Calculated properties

## orthorhombic tridymite (SiO2) (space group C2221), -1% uniaxial strain along [010]
PBE+D3 results
calculated electronic band gap: 5.6 eV
observed: unstrained SiO2 (phase not stated): band gap = 9.0 eV (300 K)

## WTa2 (space group Fmmm, #69)
r2SCAN+rVV10 results
calculated electronic band gap: 0.0 eV

## Mg5CdO6 (space group Cmmm)
BLYP results
calculated electronic band gap: 1.8 eV

## Al3Co2Sm (space group P6/mmm, #191)
PBEsol results
calculated electronic band gap: 0.0 eV

## ordered CaSe0.5Te0.5 (space group P-6m2, #187), on the lattice of Mn2SeTe
HSE06 results
calculated electronic band gap: 1.2 eV

## ScCuO2 (space group P63/mmc, #194), on the lattice of CuGaO2
mBJ results
calculated electronic band gap: 2.2 eV
observed: unstrained ScCuO2 (phase not stated): optical gap = 3.3 eV

## nordenskiöldine (CaB2SnO6), at 3 GPa
HSE06@PBE results
calculated electronic band gap: 6.0 eV

## ordered Mg0.25Zn0.75O (space group I-42m, #121), +1.5% biaxial strain in the (001) plane
GW (G₀W₀@PBE) results
calculated electronic band gap: 2.6 eV
observed: Mg0.25Zn0.75O (alloy, wurtzite, P63mc): band gap = 3.8 eV (film, 300 K, optical absorption)

## ordered Sc0.25Al0.75N (space group Pm-3m, #221), +1% uniaxial strain along [110]
r2SCAN0 results
calculated electronic band gap: 4.5 eV

## wurtzite AlN (space group P63mc), at 3 GPa
HSE06+SOC results
calculated electronic band gap: 5.5 eV
observed: AlN (wurtzite, P63mc) at ambient pressure: band gap = 6.2 eV (300 K, direct)

## rutile NbO2
PBE+U results
calculated electronic band gap: 0.0 eV
observed: NbO2 (I41/a): band gap = 0.88 eV

## Pd5Co2Mn (space group Pm, #6)
PBEsol results
calculated electronic band gap: 0.0 eV

## MnP-type IrSi (space group Pnma, #62), at 10 GPa
PBEsol results
calculated electronic band gap: 0.0 eV

## A15 Cr3Ge, -1% biaxial strain in the (001) plane
PBEsol results
calculated electronic band gap: 0.0 eV
observed: unstrained Cr3Ge (A15, Pm-3n): band gap = 0 eV (a metal, no gap)

## GeSi2O6 (space group C2, #5), +1.2% uniaxial strain along [001]
LDA results
calculated electronic band gap: 5.2 eV

## NbTaO5 (space group Pmm2, #25), +3.38% shear strain between [100] and [001]
HSE06@PBE results
calculated electronic band gap: 3.9 eV